First-principles data

crystal, space group, system, functional, remark, result, experiment
Mo2AlN, P63/mmc, +2% biaxial strain in the (11-20) plane, PET-OMat-S (machine-learned potential), -, "energy relative to the unstrained cell 9.645 meV/atom; mean in-plane stress, positive in tension 6.093 GPa", -
Sn7Ge6Si, R3m, -, PET-MAD-S 1.6 (machine-learned potential), -, bulk modulus 50 GPa, -
ZrLa2SrO6, "R-3, No. 148", -, LAK, -, hole mass (harmonic mean over directions) 1.769 m_e, -
MoNb2Ta2P5, "P-6m2, No. 187", "P-6m2 chemical order, 0% hetero-pairs", DFT-r2SCAN, -, density 8.511 g/cm³; mean distance to the nearest neighbour 2.513 Å; lattice constant a 3.308 Å; lattice constant c 32.89 Å, -
GaAlS3, "Pmm2, No. 25", constrained to the AlGaSe3 lattice, DFT (LDA), -, calculated smallest direct gap 1.347 eV, -
cubic Na3SbSe4, I-43m, at 3 GPa, DFT-PBEsol, -, calculated band gap 0.70 eV, -
SrSe2, C2/c, -, r²SCAN-L, -, volume 29.3 Å³ per atom, -
TlSeO2F, "P21/m, No. 11", -, mBJ, -, hole mass (harmonic mean over directions) 2.071 m_e, -
AlNi5Fe, "P4/mmm, No. 123", -, DFT-PBEsol, not the ground state, density of states within about 0.4 eV of the Fermi level 1.190 states/eV per atom; shear modulus (Hill average) 64.40 GPa; Young's modulus (Hill average) 171.5 GPa; highest zone-centre vibration of the computed cell 407.5 cm⁻¹; largest spin moment on one atom 2.714 μB; Poisson's ratio (Hill average) 0.331, -
Co7CdO8, "P3m1, No. 156", -, DFT-r2SCAN, not the ground state, density of states within about 0.4 eV of the Fermi level 0.377 states/eV per atom; spin polarisation near the Fermi level -76.51 %; largest spin moment on one atom 2.644 μB, -
CuYS2, "C2/m, No. 12", -, DFT-r2SCAN, -, bulk modulus 70 GPa, -
SnAl5Rh2Y6Ge4, "Amm2, No. 38", -, r²SCAN+D3(BJ), -, density of states within about 0.4 eV of the Fermi level 0.340 states/eV per atom, -
CuHg2AlTe4, Pmn21, -, EV93, -, onset of strong absorption (10 per μm) 1.771 eV; reflectance at 589 nm 39.23 %; refractive index at 589 nm 3.881; extinction coefficient at 589 nm 1.312; refractive index at 193 nm 1.492; extinction coefficient at 193 nm 2.068, -
TaZrLu2N4, "P2/m, No. 10", -, DFT-PBEsol, -, formation energy -1.80 eV per atom, -
Au2V, "Cmcm, No. 63", -, MACE-MPA-0 (machine-learned potential), doubtful, volume 16.7 Å³ per atom, volume = 15.93 Å³/atom (diffraction)
C10H8BrN3O2, P21/m, -1% biaxial strain in the (001) plane, DFT-r2SCAN, doubtful, mean electron effective mass 8.30 electron masses, -